Calculated properties

With RPBE, we obtain for rhombohedral NbV2MoSe6 (R3) (remark: doubtful: it includes the strain energy of another functional's geometry) an energy of formation of -0.46 eV/atom. With HSE06, we obtain for rhombohedral BiSbSe2Te (R3m) a calculated band gap of 0.69 eV. Measurements on BiSbSe2Te (phase not stated) find a band gap of 0.3 eV (single crystal, approximate, bulk gap of topological insulator). Calculations on ZrWSe4 (P2/m) with PBE+D3(BJ) yield an energy of formation of -0.77 eV/atom. Calculations on monoclinic Pd2InSb (P21) (at 4 GPa) with r²SCAN yield a calculated band gap of 0.00 eV. With PBE+D3, we obtain for cassiterite (tin(IV) oxide) (+2% strain applied along the [100] axis) a hole mass (harmonic mean over directions) of 1.762 m_e. With PBE, we obtain for hexagonal Be3AlPBi2 (P-6m2) an energy of formation of 0.26 eV/atom. With PBE, we obtain for CoCuAl2 (P4/mmm) a bulk modulus of 141 GPa. With r2SCAN+D3(BJ), we obtain for 3R β-indium sesquiselenide an energy of formation of -0.66 eV/atom. Experiment gives In2Se3 (R3m) a formation enthalpy of -275.8 kJ/mol, or -0.5717 eV/atom (recommended value from an assessment of experiments). With HSE06@PBE, we obtain for tetragonal PbSnO2 (P4mm) (-1% strain applied along the [001] axis) a calculated smallest direct gap of 2.336 eV. With SevenNet-0 (machine-learned potential), we obtain for trigonal Cd6S5Se (P3m1) an elastic constant C44 of 10.52 GPa, a Poisson's ratio (Hill average) of 0.386, a longitudinal speed of sound in a polycrystal of 3.702 km/s, a transverse speed of sound in a polycrystal of 1.596 km/s and an elastic Debye temperature of 179.3 K. With PBE, we obtain for rhombohedral LuIn2GaO6 (R3) an elastic constant C44 of 57.78 GPa, a Poisson's ratio (Hill average) of 0.324, a longitudinal speed of sound in a polycrystal of 5.571 km/s, a transverse speed of sound in a polycrystal of 2.843 km/s and an elastic Debye temperature of 408.0 K. Calculations on orthorhombic FeCoNi2 (Pmmm) with SevenNet-0 (machine-learned potential) (remark: not the ground state) yield a bulk modulus of 142 GPa.